Simulation summary

Compound & Space group & Method & Volume [Å³/atom] & measured \\
\hline
rhombohedral CsNaThF₆ & R3̄ & r²SCAN & 17 & - \\
triclinic UO₃ & P1̄ & r²SCAN+rVV10 & 14 & UO3 (Pm-3m): volume 17.82 Å³/atom (diffraction) \\
tetragonal K₂PdBr₅ & P4/mmm & HSEsol & 33 & - \\
LaBiSb4 & P21/m & r²SCAN & 33 & - \\
Zr2BBr2 & R-3m & r²SCAN+rVV10 & 21 & - \\
AgTaB2O6 & Pmn21 & r²SCAN & 13 & - \\
tetragonal Ba₂PdO₂Cl₂ & I4/mmm & HSE06 & 21 & - \\
Sn & Cmce & r²SCAN & 35 & Sn (I41/amd): volume 27.06 Å³/atom (298 K, diffraction) \\
orthorhombic Fe₃Co₄B & Cmcm & PBE & 10 & - \\
orthorhombic NaLiCoN & Amm2 & r²SCAN & 15 & - \\
CoF4 & R-3 & r²SCAN+U & 13 & - \\
tetragonal ZnGaBS₄ & I4̄ & r²SCANh & 18 & - \\
MgV2O4 & P21/c & r²SCAN+U & 10 & MgV2O4 (Fd-3m): volume 10.66 Å³/atom (diffraction) \\
monoclinic AgBrCl & C2/m & HSEsol & 25 & - \\
CoGeO3 & P-31c & r²SCAN+U & 10 & CoGeO3 (C2/c): volume 11.11 Å³/atom (diffraction) \\
triclinic Zr₂GeO₆ & P1̄ & PBE & 11 & - \\